First-principles data

When MnCoPdPt (space group Pmm2, No. 25) is calculated with r2SCAN meta-GGA (remark: not the ground state), the mean atomic volume is 14.1 Å³/atom. In experiments on CaMoO3 (Pnma) at ambient pressure, the volume is 11.84 Å³/atom (diffraction). When cubic perovskite CaMoO₃ (at 6 GPa) is calculated with DFT (PBE), the mean atomic volume is 12.0 Å³/atom. When TaHf₃Si₃Ge (space group Pm, No. 6) is calculated with vdW-DF-cx, the mean atomic volume is 16.8 Å³/atom. When GaAlAsSb (space group R3m, No. 160) (+2% equibiaxial strain in (0001)) is calculated with PET-MAD-S 1.6+D3(BJ) (machine-learned potential), the mean atomic volume is 26.2 Å³/atom. In the lab, unstrained MnTe (P63/mmc) shows a volume of 25.70 Å³/atom (300 K, diffraction). We ran DFT (PBEsol) on MnTe (space group Cmcm) (+2.4% uniaxial strain along [010]) and found that its mean atomic volume is 20.8 Å³/atom. When Na₂Ba₆TaBiO₁₂ (space group R3̄, No. 148) is calculated with DFT-LDA, the mean atomic volume is 16.4 Å³/atom. We ran PBE+D3(BJ) on ScBP2 (space group P-3m1) and found that its mean atomic volume is 13.8 Å³/atom. When NbWSe2Te2 (space group P-6m2) is calculated with rev-vdW-DF2, the mean atomic volume is 23.5 Å³/atom. We ran DFT (PBEsol) on TaGe (space group F4̄3m, No. 216) and found that its mean atomic volume is 24.6 Å³/atom. We ran EAM (force field) on L10 NiCu and found that its mean atomic volume is 11.3 Å³/atom. As measured, unstrained Cs2GeCl6 (Fm-3m) has a volume of 29.56 Å³/atom (diffraction). We ran DFT (PBE) on Cs2GeCl6 (space group Fm-3m) (-2.25% biaxial strain in the (001) plane) and found that its mean atomic volume is 31.3 Å³/atom. When In6AsSb5 (space group Cm) is calculated with MACE-MPA-0 (machine-learned potential), the mean atomic volume is 35.0 Å³/atom. We ran DFT (PBEsol) on MgFeF4 (space group Cmmm) and found that its mean atomic volume is 11.5 Å³/atom. We ran DFT (PBEsol) on BaTiPt₄ (space group F4̄3m, No. 216) and found that its mean atomic volume is 18.5 Å³/atom. When TiW (space group P2₁/m, No. 11) (+1.5% equibiaxial strain in (001)) is calculated with rev-vdW-DF2, the mean atomic volume is 16.2 Å³/atom. We ran PET-OMat-S (machine-learned potential) on InAl3N4 (space group P3m1) (at 6 GPa) and found that its mean atomic volume is 11.5 Å³/atom. Experimentally, LiBiF6 (R-3) has a volume of 13.55 Å³/atom (diffraction). When LiBiF₆ (space group R3̄, No. 148) is calculated with DFT (PBEsol), the mean atomic volume is 13.6 Å³/atom. Experimentally, unstrained SiO2 (P63/mmc) has a volume of 15.23 Å³/atom (diffraction). When β-tridymite SiO₂ (space group P6₃/mmc, No. 194) (+2.4% equibiaxial strain in (0001)) is calculated with PET-OMat-S+D3(BJ) (machine-learned potential), the mean atomic volume is 17.7 Å³/atom. When ReSSe (space group P6₃mc, No. 186) is calculated with PBE+D3(BJ), the mean atomic volume is 17.8 Å³/atom. We ran DFT (PBE) on TaNbO5 (space group Pmn21) (+2% uniaxial strain along [001]) and found that its mean atomic volume is 14.3 Å³/atom. We ran DFT (PBE) on kesterite Cu₂HgSnS₄ and found that its mean atomic volume is 22.0 Å³/atom. In experiments on Li8GeO6 (P63cm), the volume is 9.37 Å³/atom (diffraction). When Li₈GeO₆ (space group P6₃cm, No. 185) is calculated with DFT (PBEsol), the mean atomic volume is 9.3 Å³/atom. As measured, NaMgF3 (Pnma) has a volume of 11.29 Å³/atom (300 K, diffraction). We ran DFT (PBEsol) on neighborite (NaMgF₃) and found that its mean atomic volume is 11.3 Å³/atom. When unstrained ZrNbP (Pnma) is measured, the volume is 17.08 Å³/atom (diffraction). We ran PET-MAD-S 1.6 (machine-learned potential) on ZrNbP (space group Pnma, No. 62) (+2.4% equibiaxial strain in (001)) and found that its mean atomic volume is 17.7 Å³/atom.